Computed values

According to r²SCAN, cubic Zn₆Si₂NF (Fm-3m, no. 225) has a density of 5.494 g/cm³, a mean distance to the nearest neighbour of 2.226 Å, a lattice constant a of 8.349 Å and a mean distance from the Zn site to its 2 nearest neighbours of 2.087 Å.

At the MACE-MPA-0 (machine-learned potential) level, rhombohedral Y₄SeO₂ (R-3m, no. 166) shows a volume of 19.8 Å³ per atom.

According to HSE12s, hexagonal LaFCl₂ (P6₃/mmc, no. 194) ((0001)-plane biaxial strain: -1.6%) has a computed band gap of 6.16 eV.

At the MACE-MPA-0 (machine-learned potential) level, tetragonal manganese nickel phosphide MnNi₅P (P4/mmm, no. 123) shows a lowest optical phonon at the zone centre (negative if imaginary) of 134.2 cm⁻¹.

In the lab, LiGaS2 (Pna21) shows a volume of 20.01 Å³/atom (diffraction). At the GGA-PBEsol level, tetragonal lithium gallium sulfide LiGaS₂ (I-42d, no. 122) (remark: doubtful) shows a volume of 19.7 Å³ per atom.

At the HSE level, HgZnTe2 (Pm) shows a computed band gap of 0.92 eV.

According to r²SCAN, orthorhombic SnPbGe₄Si₁₀ (Amm2, no. 38) has a hole mass (harmonic mean over directions) of 0.153 m_e.

According to MACE-MPA-0 (machine-learned potential), Cr6RuPd (Pm-3) has a longitudinal speed of sound in a polycrystal of 5.379 km/s, a transverse speed of sound in a polycrystal of 2.772 km/s and an elastic Debye temperature of 399.4 K.

According to DFT-LDA, rhombohedral SnZnGe₂O₆ (R3, no. 146) has a computed band gap of 2.40 eV.

At the r2SCAN+D3(BJ) level, rhombohedral Sc₄SSe₃Te₂ (R3m, no. 160) shows a volume of 25.5 Å³ per atom.

According to BEEF-vdW, tetragonal intermetallic Ta₈Ru₃Zn (P4/mmm, no. 123) has a density of states within about 0.4 eV of the Fermi level of 0.779 states/eV per atom.

At the revTPSS level, orthorhombic intermetallic VRh (Cmmm, no. 65) (-2.25% strain along [010], no Poisson relaxation) shows a density of states within about 0.2 eV of the Fermi level of 0.725 states/eV per atom and a mean Fermi velocity of 2.831 10⁵ m/s.

According to DD-RSH-CAM, monoclinic C₈H₈N₄O₂ (P2₁/c, no. 14) (under an applied pressure of 0.5 GPa) has a computed smallest direct gap of 7.485 eV.

At the MGGAC level, full-Heusler YPd₂Bi shows a density of states within about 0.4 eV of the Fermi level of 0.284 states/eV per atom.

At the PBE+U level, K2V6O13 (C2/m) shows a magnetic moment of 0.29 μB per atom.

At the rev-vdW-DF2 level, trigonal Hf₃PtS₇Se (P3m1, no. 156) shows an elastic constant C33 of 38.19 GPa, an elastic constant C44 of 13.79 GPa and a Poisson's ratio (Hill average) of 0.215.

At the r²SCAN level, Ru6CoAu (Pm-3) shows a reflectance at 589 nm of 68.16 %, a refractive index at 589 nm of 2.736, a refractive index at 193 nm of 0.899 and an extinction coefficient at 193 nm of 2.165.

At the HSE level, triclinic Ga₂AlB₂As₅ (P1, no. 1) (Cm configuration, 42% heteroatomic pairs) shows a computed band gap of 1.19 eV.

In the lab, C22H14 (P-1) at ambient pressure shows an optical gap of 1.84 eV (single crystal, 20 K, transmission EELS). According to r2SCAN+D4, triclinic C₂₂H₁₄ (P-1, no. 2) (under an applied pressure of 1 GPa) has a computed smallest direct gap of 0.495 eV.

At the vdW-DF level, monoclinic GaBr₂I (C2/m, no. 12) (using the ScBr₂I cell parameters) shows a computed band gap of 1.42 eV.

In the lab, unstrained Ag3PS4 (Pmn21) shows a band gap of 2.43 eV (powder, diffuse reflectance). At the HSE level, Ag3PS4 (Pmn21) (-3.6% uniaxial strain along [010], other dimensions held) shows a computed band gap of 2.44 eV.

At the GGA-PBEsol level, orthorhombic GeN (Pnnm, no. 58) shows a computed band gap of 0.96 eV.

According to r2SCAN+rVV10, Ca6W2N6O (R-3) has a volume of 16.2 Å³ per atom.

At the HISS+SOC level, Nb₂GaC MAX phase (P6₃/mmc, no. 194) (uniaxially strained by +0.5% along [0001]) shows a computed band gap of 0.00 eV.

At the HSE level, CSe2 (P42/mnm) (at 3 GPa) shows a computed smallest direct gap of 2.268 eV.

According to r²SCAN, tetragonal Ra₂Sr₂SiGe (P-4m2, no. 115) has a volume of 42.5 Å³ per atom.

According to GW (G0W0@HSE06), rhombohedral zinc indium aluminum sulfide Zn₃InAlS₆ (R3, no. 146) has a computed band gap of 3.74 eV.

According to PET-OMat-S (machine-learned potential), trigonal SnGe₂STe₂ (P-3m1, no. 164) has a formation energy of -0.15 eV per atom.

At the PET-OMat-S (machine-learned potential) level, Rb2TlBr3 (Immm) shows a bulk modulus of 13 GPa.

According to AM05, tetragonal magnesium carbide MgC₂ (P4₂/mnm, no. 136) ((110) plane strained biaxially by +1.5%, remaining dimensions unchanged) has a computed smallest direct gap of 3.034 eV.

According to SevenNet-0 (machine-learned potential), tetragonal cesium indium fluoride Cs₂InF₅ (P4/mmm, no. 123) has a shear modulus (Hill average) of 8.81 GPa, a Young's modulus (Hill average) of 22.47 GPa, an elastic constant C11 of 26.97 GPa, an elastic constant C12 of 3.49 GPa, an elastic constant C13 of 8.48 GPa and an elastic constant C33 of 74.17 GPa.

According to HSE, cubic intermetallic TiNi₅ (F-43m, no. 216) has a volume of 11.4 Å³ per atom.